DFT results

When K4SbTaO6 (space group P3, No. 143) (under uniaxial strain of -4.5% in the [0001] direction, other dimensions fixed) is calculated with HSE06@PBE, the computed Eg^dir is 4.496 eV. When Zr4O7Te (space group Pmm2) is calculated with PBEsol (remark: doubtful: the gap is so narrow that the bands may be crossed or inverted), the computed Eg^dir is 0.196 eV. We ran r2SCAN+rVV10 on MgCdSn2O4 (space group Pm) and found that its computed Eg^dir is 1.408 eV. When SbSBr (space group Pnma, No. 62) (under biaxial strain of -1.2% in the (100) plane) is calculated with LDA, the computed Eg^dir is 1.684 eV. Experiment gives unstrained SbSBr (Pnma) a band gap of 2.22 eV. When CdGeO3 (space group R-3c, No. 167) (under biaxial strain of +2% in the (0001) plane) is calculated with PBEsol, the computed Eg^dir is 0.805 eV. When SnPbSTe (space group R3m, No. 160) is calculated with LDA (remark: doubtful: the gap is so narrow that the bands may be crossed or inverted), the computed Eg^dir is 0.061 eV. We ran HSE06@PBE on a 2D form of ordered MoSe1.75S0.25 and found that its computed Eg^dir is 2.050 eV. We ran vdW-DF on B2NAs (space group P-6m2, No. 187) (remark: doubtful: the gap is so narrow that the bands may be crossed or inverted) and found that its computed Eg^dir is 0.198 eV. We ran LDA on AlBNP (space group P-6m2, No. 187) (-2% strain applied along the [11-20] axis) (remark: doubtful: the gap is so narrow that the bands may be crossed or inverted) and found that its computed Eg^dir is 0.404 eV. We ran SCAN on Li6PBi (space group P-6m2, No. 187) (+1.5% biaxial strain in (0001), no Poisson relaxation) and found that its computed Eg^dir is 1.513 eV. We ran HSE06@PBE on ordered MoS1.5Se0.5 (space group P3m1, No. 156) (under uniaxial strain of +1% in the [11-20] direction, other dimensions fixed) and found that its computed Eg^dir is 1.882 eV. When W3MoS4Se4 (space group Pm, No. 6) (-1.5% strain applied along the [010] axis) is calculated with PBE, the computed Eg^dir is 1.144 eV.